First-principles data

| Compound | Symmetry | Case | Method | Remark | Result | observed |
|---|---|---|---|---|---|---|
| AlInN$_{5}$Sc$_{2}$Y | Imm2, #44 | - | GGA-PBEsol | - | energy of formation -1.3 eV per atom | - |
| BiMnSbTe$_{4}$ | R3m, #160 | isolated sheet, 2-layer slab | SCAN | - | net moment 0.7 μB per atom | - |
| CGeSi$_{3}$ | Cm, #8 | - | r²SCAN | - | density of states within about 0.2 eV of the Fermi level 0.034 states/eV per atom | - |
| ordered PdSi$_{0.25}$Ge$_{0.75}$ | Pm, #6 | - | GGA-PBEsol | - | density of states within about 0.4 eV of the Fermi level 0.276 states/eV per atom; energy of mixing from PdSi and PdGe in the Pnma structure 3.883 meV/atom | - |
| ordered W$_{0.375}$Mo$_{0.625}$ | Pmmm, #47 | - | GGA-PBEsol | - | density of states within about 0.4 eV of the Fermi level 0.571 states/eV per atom | - |
| AgMg | R-3m, #166 | - | revPBE+D3(BJ) | - | density of states within about 0.4 eV of the Fermi level 0.309 states/eV per atom | - |
| (110)-oriented rubidium bromide surface | Pm-3m, #221 | 16.8 Å thick | RPBE | - | electron affinity 1.2 eV | - |
| PtCoO2 | R-3m | Cu substituting for Co, 25% Cu | GGA-PBEsol | - | density of states within about 0.4 eV of the Fermi level 0.477 states/eV per atom; spin polarisation near the Fermi level -16.69 %; net spin moment of the cell 1.792 μB; largest spin moment on one atom 0.647 μB | - |
| (11-20)-oriented CaPbS$_{2}$ surface | R-3m, #166 | 8.1 Å thick | LDA | - | electron affinity 2.9 eV | - |
| AuGaTe$_{2}$ | P3m1, #156 | - | LDA | - | lattice constant a 4.381 Å; lattice constant c 7.042 Å; density 7.404 g/cm³; mean distance to the nearest neighbour 2.630 Å; shortest distance between two atoms 2.583 Å | - |
| wurtzite SiGe | P63mc | (10-10) surface, 13.6 Å film, hydrogen-capped | LDA | - | calculated smallest direct gap 0.714 eV | - |
| fluorite-type CoSi2 | Fm-3m | (111) surface, 15.5 Å film | GGA-PBE | - | surface energy 1.4 J/m² | - |
| (11-20)-oriented ordered In$_{0.5}$Al$_{0.5}$P$_{0.5}$As$_{0.5}$ surface | R3m, #160 | 8.1 Å thick | r2SCAN+rVV10 | - | ionization potential 5.6 eV | - |
| ordered Sn$_{0.0625}$Ge$_{0.3125}$Si$_{0.625}$ | P1, #1 | - | GGA-PBEsol | - | density 3.647 g/cm³; mean distance to the nearest neighbour 2.380 Å; lattice constant a 6.830 Å; lattice constant b 7.887 Å; lattice constant c 7.887 Å; mean distance from Sn to its 4 nearest neighbours 2.542 Å | - |
| BiNaTe$_{2}$ | R-3m, #166 | - | GGA-PBE | - | lattice constant a 4.505 Å; lattice constant c 22.91 Å; density 6.028 g/cm³; mean distance to the nearest neighbour 3.198 Å; shortest distance between two atoms 3.168 Å | - |
| θ-alumina | C2/m, #12 | - | LDA | doubtful: it includes the strain energy of another functional's geometry | energy of formation -3.3 eV per atom | Al2O3 (phase not stated): formation enthalpy -1676 kJ/mol (298.15 K) |
| rocksalt tin monophosphide | Fm-3m, #225 | - | r²SCAN | - | volume 21 Å³ per atom | - |
| rutile iridium oxide | - | neutral O monovacancy (V$_{\mathrm{O}}$), 24-atom supercell, O-rich conditions | MACE-MPA-0 (machine-learned potential) | - | defect formation energy 3.9 eV | - |
| AuBr$_{2}$IRb | P-1, #2 | - | r²SCAN | - | lattice constant a 7.499 Å; lattice constant b 7.697 Å; lattice constant c 8.344 Å | - |
| alpha-quartz SiO2 | P3221 | (0001) surface, 5.5 Å film | GGA-PBEsol | - | surface energy 2.3 J/m² | SiO2 (quartz, P3121): mean surface energy 0.78 J/m² (powder) |
| ordered TiS$_{0.5}$Te$_{0.5}$Se | - | isolated sheet | LDA | - | work function 5.4 eV | - |
| GeHfNi | I-4m2, #119 | neutral Hf monovacancy (V$_{\mathrm{Hf}}$), +2% biaxial epitaxial strain on (001) (ordered-phase indexing), 24-atom simulation cell | GGA-PBEsol | doubtful: the moment doesn't fit the electron count, so bands are partly filled on this k-mesh | net spin moment of the cell 0.725 μB; largest spin moment on one atom 0.087 μB | - |
| S$_{5}$SeZn$_{6}$ | P3m1, #156 | neutral S monovacancy (V$_{\mathrm{S}}$) (site 3 of 5), relative to the pure elements, supercell of 36 atoms | SevenNet-l3i5 (machine-learned potential) | - | defect formation energy 3.7 eV | - |
| sinoite (disilicon dinitride oxide) | - | - | PBE+D3(BJ) | doubtful: it includes the strain energy of another functional's geometry | energy of formation -1.7 eV per atom | formation enthalpy -888 kJ/mol, or -1.84 eV/atom (powder, 298.15 K, Knudsen-cell mass spectrometry) |
| normal spinel magnesium orthostannate | - | - | RPBE | - | calculated band gap 2.2 eV | - |
| (001)-oriented GeNiPd surface | P4/nmm, #129 | 18.9 Å thick | GGA-PBEsol | - | work function 4.4 eV | - |
| PtPdSi2 | Pmc21 | (010) surface, 18.2 Å film | GGA-PBE | - | work function 4.8 eV | - |
| Sn2GeSiO8 | P2/m | - | GGA-PBE | - | calculated band gap 1.5 eV | - |
| TaNiAl2 | I-4m2 | (100) surface, 3.8 Å film | LDA | - | work function 4.2 eV | - |
| Ga5P2Bi3 | Imm2 | - | GGA-PBE | - | density of states within about 0.4 eV of the Fermi level 0.102 states/eV per atom | - |
| ordered Sn$_{0.1}$Ge$_{0.9}$ | Cm, #8 | neutral Ge monovacancy (V$_{\mathrm{Ge}}$) (site 2 of 9), 30-atom supercell | r²SCAN | - | mean outward shift of the defect site's first shell of neighbours -0.529 Å; largest shift of a host atom 2.143 Å | - |
| (001)-oriented C$_{3}$NbTa$_{2}$ surface | I4/mmm, #139 | 13.5 Å thick | GGA-PBEsol | doubtful: it includes the strain energy of another functional's geometry | surface energy 1.8 J/m² | - |